crystal & symmetry & case & method & result & experiment \\
\hline
hexagonal AgPt5 & P-62m, hexagonal & - & EAM (force field) & elastic modulus C44 42.73 GPa; polycrystalline Poisson's ratio ν (Hill average) 0.390; longitudinal wave speed cL in a polycrystal 4.139 km s⁻¹; vt (polycrystal) 1.758 km s⁻¹; Debye characteristic temperature from elastic data 238.8 K & - \\
monoclinic C14H18Au2Cl4N2 & C2/m, monoclinic & biaxially strained by -0.75% in the (001) plane & r2SCAN+D3(BJ) & V/N 10.9 A^3/atom & unstrained C14H18Au2Cl4N2 (C2/m): volume 11.88 Å³/atom (298 K, diffraction) \\